Calculated properties

We ran DFT-PBE on Cu3Au-type AuAg₃(1 1 1) surface (7.2 Å thick film) and found that its calculated band gap is 0.0 eV.
We ran SCAN on Al₄In₂P₃As₃ (Cm, #8) (remark: doubtful: it includes the strain energy of another functional's geometry) and found that its energy of mixing ΔE_mix (reference states: In₂PAs and Al₂PAs, both in space group Cm) is 15.35 meV/atom.
When ZnGeN₂(0 1 0) surface (P2₁/c, #14) (9.6 Å thick film) is calculated with DFT (LDA), the ionization energy is 6.2 eV.
We ran DFT-PBE on B2 NiMn(1 1 0) surface (Pm3̄m, #221) (10.1 Å thick film) (remark: doubtful: it includes the strain energy of another functional's geometry) and found that its surface formation energy is 1.7 J m-2.
When hcp Re(112̄0) surface (9.6 Å thick film) is calculated with DFT-PBEsol, the surface formation energy is 3.5 J m-2.
When Hf4Sn2SiGeO16 (Pmmm) is calculated with DFT-PBE, the average distance from Ge to its 6 nearest neighbors is 1.947 angstrom.
We ran DFT-PBE on the (111) surface of Rh (Fm-3m) (4.4 Å film) and found that its work function Φ is 5.2 eV. When the (111) surface of Rh (Fm-3m) is measured, the work function is 5.46 eV (single crystal, (111) face, recommended value from a review of measurements).
When Cu₂InAlSe₄(112̄0) surface (P3̄m1, #164) (7.9 Å thick film) is calculated with DFT (LDA), the electron affinity is 4.2 eV.
We ran DFT-PBE on MgZnSSe(112̄0) surface (P3m1, #156) (4.1 Å thick film) and found that its calculated direct band gap is 3.078 eV.
We ran HSE06@PBE on the (110) surface of AlN (F-43m) (9.3 Å film) and found that its electron affinity is 2.8 eV. Experiment gives AlN (P63mc) an electron affinity of 1.9 eV.
We ran MACE-MPA-0 (machine-learned potential) on W2Co2BAs (Pmn21) and found that its Hill shear modulus is 111.5 GPa, its E_VRH is 298.4 GPa, its maximum zone-centre vibrational frequency of the computational cell is 511.0 cm^-1, its Poisson's ratio ν_H in the Hill approximation is 0.338, its isotropic aggregate V_P is 5.803 km/s and its polycrystalline transverse sound velocity is 2.872 km/s.
When O_N (next to 3 Hf and 3 Ti) in HfZrTiN₃ (P3m1, #156) (substitution level 1/12) is calculated with PBE+rVV10L+U, the electronic DOS in a window of about ±0.4 eV centered on the Fermi energy is 0.357 states/eV per atom.
We ran DFT-PBE on HfSi₂N₄ (Cc, #9) and found that its calculated largest energy gap near the Fermi level is 1.876 eV and its calculated energy separation between the highest filled and lowest empty states is 1.876 eV.
When B_Be in Be₄TeO₇ (F4̄3m, #216) (substitution level 1/16) is calculated with SevenNet-l3i5+D3(BJ) (machine-learned potential), the ΔE_sub is 0.2 eV.
We ran PBE+D3(BJ) on a nanosheet of Sn₂GeSe₆ (P3̄1m, #162) (1L) and found that its calculated direct band gap is 0.835 eV.
When Ge(0 0 1) surface (hydrogen-terminated film, 11.5 Å thick) is calculated with SevenNet-0 (machine-learned potential), the surface formation energy with respect to the bulk and H₂ molecules is 0.371 J m-2.
We ran PBE+D3(BJ) on ordered Ga₀.₅Al₀.₅Te (P3m1, #156) and found that its CBM effective mass is 0.30 mₑ.
When a (11-20) film of NbB2 (about 9 Å thick, with W for the outermost Nb) is calculated with optB86b-vdW, the electronic DOS in a window of about ±0.2 eV centered on the Fermi energy is 0.406 states/eV per atom.
We ran DFT-PBE on KO₃Br(112̄0) surface (R3m, #160) (9.1 Å thick film) and found that its calculated band gap is 4.2 eV.
When α-Rh₂O₃(0001) surface (9.2 Å thick film) is calculated with DFT-PBE (remark: doubtful: it includes the strain energy of another functional's geometry), the surface formation energy is 1.2 J m-2.
When ordered Hf₀.₂Ti₀.₈N(0 0 1) surface (Immm, #71) (15.1 Å thick film) is calculated with DFT-PBE (remark: doubtful: it includes the strain energy of another functional's geometry), the surface formation energy is 2.6 J m-2.
When ordered Ge₁.₅Si₁.₅N₄ (C2, #5) is calculated with DFT-r2SCAN (remark: doubtful), the hole eff. mass (directional harmonic avg.) is 1.383 mₑ.
When O3-KCrS₂(112̄0) surface (5.4 Å thick film) is calculated with DFT-PBEsol, the surface formation energy is 0.6 J m-2.
We ran DFT-PBE on Li2TaNbO6 (R-3) (remark: doubtful: the cell's symmetry or starting geometry may have kept it from a lower structure) and found that its mean nearest-neighbour distance is 1.998 angstrom and its shortest interatomic distance is 1.996 angstrom.